{"compound": "tetragonal MgGaAlTe4", "space_group": "I-4", "method": "r2SCAN+rVV10", "formation energy per atom [eV atom⁻¹]": -0.6}
{"compound": "triclinic Sm3AuO6", "space_group": "P-1", "method": "r2SCAN meta-GGA", "formation energy per atom [eV atom⁻¹]": -2.9}
{"compound": "Ag3AuSe2", "space_group": "I4132", "method": "r2SCAN meta-GGA", "formation energy per atom [eV atom⁻¹]": -0.1, "experimental value": "formation enthalpy = -77.17 kJ/mol (powder, 298.15 K, EMF of solid-state galvanic cells)"}
{"compound": "rhombohedral CaBiO3", "space_group": "R3", "method": "r2SCAN meta-GGA", "formation energy per atom [eV atom⁻¹]": -2.0}
{"compound": "tetragonal BiIn2Te4", "space_group": "P4/nnc", "method": "r2SCAN+rVV10", "formation energy per atom [eV atom⁻¹]": -0.4}
{"compound": "Li16Ta2ON8", "space_group": "R-3", "method": "r2SCAN meta-GGA", "formation energy per atom [eV atom⁻¹]": -1.1}
{"compound": "tetragonal Al2CS", "space_group": "P-4m2", "method": "r2SCAN meta-GGA", "formation energy per atom [eV atom⁻¹]": -0.7}
{"compound": "tetragonal Sr2Ti2As2OF2", "space_group": "I4/mmm", "method": "r2SCAN meta-GGA", "formation energy per atom [eV atom⁻¹]": -2.6}